{"compound": "γ-GaSe", "system": "two-dimensional crystal, 3-layer-thick film", "method": "PBE+D3(BJ)", "calculated band gap [eV]": 1.24, "experiment": "GaSe (R3m): band gap = 3.5 eV (film, doped, 1 layer, 77 K, Scanning tunnelling spectroscopy)"}
{"compound": "(100)-oriented tetragonal ZnCd2S2Se surface", "space_group": "I-4m2, tetragonal", "system": "d_slab = 8.1 Å", "method": "DFT (PBEsol)", "ionization energy [eV]": 5.72}
{"compound": "Cs4Au7Sn2", "space_group": "R-3m", "method": "DFT (PBE)", "calculated band gap [eV]": 0.00}
{"compound": "NbV2Si6", "space_group": "C222", "method": "DFT (PBEsol)", "volume [Å³ per atom]": 13.1}
{"compound": "tetragonal WZrHf2O8", "space_group": "P-4m2, tetragonal", "method": "DFT (PBEsol)", "volume [Å³ per atom]": 10.6}
{"compound": "orthorhombic Ag2Sr", "space_group": "Imma, orthorhombic", "method": "MACE-MPA-0 (machine-learned potential)", "formation energy [eV per atom]": -0.31}
{"compound": "(101)-oriented tetragonal TlSe surface", "space_group": "I4/mcm, tetragonal", "system": "d_slab = 5.2 Å", "method": "DFT (LDA)", "surface energy [J/m²]": 0.35}
{"compound": "trigonal ordered In0.5Al0.375Ga0.125P", "space_group": "P3m1, trigonal", "method": "MACE-MPA-0 (machine-learned potential)", "transverse speed of sound in a polycrystal [km/s]": 3.097, "elastic Debye temperature [K]": 359.1}
{"compound": "ordered InTe0.5S0.5", "system": "two-dimensional crystal", "method": "DFT (PBE)", "remark": "doubtful", "ionization energy [eV]": 5.72}
{"compound": "orthorhombic Co2YB2", "space_group": "Fmmm, orthorhombic", "method": "revPBE", "density of states within about 0.4 eV of the Fermi level [states/eV per atom]": 0.380}
{"compound": "rhombohedral BN", "system": "two-dimensional crystal, 4-layer-thick film", "method": "r2SCAN+rVV10", "remark": "doubtful", "electron affinity [eV]": 1.11, "experiment": "BN (cubic, F-43m): electron affinity = -0.3 eV"}
{"compound": "AuSe", "system": "(010)-oriented film, t ≈ 8 Å, outermost Au atoms replaced with Ag", "method": "DFT (r2SCAN)", "ionization energy [eV]": 4.56}
{"compound": "(100)-oriented tetragonal SnTiO4 surface", "space_group": "I-4m2, tetragonal", "system": "d_slab = 3.9 Å", "method": "PET-MAD-S 1.6 (machine-learned potential)", "surface energy [J/m²]": 0.79}
{"compound": "monoclinic NbTaPdS6", "space_group": "Cm, monoclinic", "method": "SevenNet-l3i5 (machine-learned potential)", "remark": "doubtful: it includes the strain energy of another functional's geometry", "formation energy [eV per atom]": -0.79}
{"compound": "Sn2HfSTe4Se", "system": "two-dimensional crystal", "method": "DFT (PBE)", "density of states within about 0.4 eV of the Fermi level [states/eV per atom]": 0.278}
{"compound": "(001)-oriented α-VNaO3 surface", "space_group": "C2/c, monoclinic", "system": "d_slab = 8.4 Å", "method": "DFT (PBE)", "mean distance to the nearest neighbour [Å]": 1.823, "distance between the film's outermost nuclei [Å]": 6.920, "shortest distance between two atoms [Å]": 1.626}
{"compound": "BSbO4", "space_group": "I-4", "system": "(100) surface, 7.2 Å film", "method": "HSE06@PBE", "electron affinity [eV]": 3.18}
{"compound": "rhombohedral AlScO3", "space_group": "R3c, rhombohedral", "method": "DFT (PBEsol)", "elastic constant C13 [GPa]": 100.7, "elastic constant C33 [GPa]": 254.4, "elastic constant C44 [GPa]": 103.6, "Poisson's ratio (Hill average)": 0.271, "longitudinal speed of sound in a polycrystal [km/s]": 8.967, "transverse speed of sound in a polycrystal [km/s]": 5.025, "experiment": "AlScO3 (Pnma): longitudinal speed of sound = 9.25 km/s (polycrystal, bulk density 4.15 g/cm3); AlScO3 (perovskite, Pnma): transverse speed of sound = 5.72 km/s (isotropic aggregate)"}
{"compound": "monoclinic Ca4Sr3", "space_group": "Cm, monoclinic", "method": "WC", "volume [Å³ per atom]": 43.1}
{"compound": "(010)-oriented monoclinic ordered NiGe0.5Si0.5 surface", "space_group": "P21/m, monoclinic", "system": "d_slab = 6.8 Å", "method": "PW91", "density of states within about 0.2 eV of the Fermi level [states/eV per atom]": 0.446}
{"compound": "rhombohedral Ga2SbBi", "space_group": "R3m, rhombohedral", "method": "PET-OMAD-S (machine-learned potential)", "volume [Å³ per atom]": 30.0}
{"compound": "(11-20)-oriented trigonal Sn2CuLi surface", "space_group": "P-3m1, trigonal", "system": "d_slab = 6.4 Å", "method": "DFT (PBE)", "work function [eV]": 4.16}
{"compound": "hexagonal MoN", "space_group": "P63/mmc, hexagonal", "method": "DFT (PBEsol)", "lattice constant a [Å]": 2.833, "lattice constant c [Å]": 11.31, "density [g/cm³]": 9.291, "mean distance to the nearest neighbour [Å]": 2.147, "shortest distance between two atoms [Å]": 2.132, "experiment": "MoN (hexagonal): density = 9.2 g/cm³ (298 K)"}
{"compound": "rock-salt ZrN", "method": "rev-vdW-DF2", "formation energy [eV per atom]": -1.96, "experiment": "formation enthalpy = -365.3 kJ/mol (298 K, NIST-JANAF thermochemical tables)"}
{"compound": "NaBi3", "space_group": "P63/mmc", "method": "PBE+D3(BJ)", "density of states within about 0.4 eV of the Fermi level [states/eV per atom]": 0.441}
{"compound": "monoclinic ordered Mg0.5Cd0.25Zn0.25O", "space_group": "C2/m, monoclinic", "method": "MACE-MPA-0 (machine-learned potential)", "formation energy [eV per atom]": -2.02}
{"compound": "trigonal Ge2InSbSe5", "space_group": "P3m1, trigonal", "system": "Ge_{i} (q = 0), 36-atom simulation cell", "method": "rev-vdW-DF2", "remark": "doubtful", "net spin moment of the cell [μB]": 0.361, "largest spin moment on one atom [μB]": 0.044}
{"compound": "(11-20)-oriented rhombohedral HgBaO2 surface", "space_group": "R-3m, rhombohedral", "system": "d_slab = 4.2 Å", "method": "PBEsol+D3(BJ)", "surface energy [J/m²]": 0.64}
{"compound": "orthorhombic ordered TaAs0.5P0.5", "space_group": "Imm2, orthorhombic", "system": "Va_{Ta} (q = 0) (next to 4 As and 2 P), 36-atom simulation cell", "method": "DFT (PBE)", "density of states within about 0.4 eV of the Fermi level [states/eV per atom]": 0.372}
{"compound": "3R-WS2", "space_group": "R3m", "system": "sheet, 1 layer", "method": "optB88-vdW", "remark": "doubtful: it includes the strain energy of another functional's geometry", "formation energy [eV per atom]": -0.94}
{"compound": "α-Fe", "method": "WC", "density of states within about 0.4 eV of the Fermi level [states/eV per atom]": 0.943, "spin polarisation near the Fermi level [%]": 36.01, "largest spin moment on one atom [μB]": 2.124, "experiment": "ordered moment = 2.175 μB (α, for Fe, 300 K, spin moment)"}
{"compound": "(010)-oriented monoclinic ordered Hf0.5Zr0.5O2 surface", "space_group": "Pc, monoclinic", "system": "d_slab = 15.1 Å", "method": "BLYP", "remark": "doubtful: it includes the strain energy of another functional's geometry", "surface energy [J/m²]": 1.64}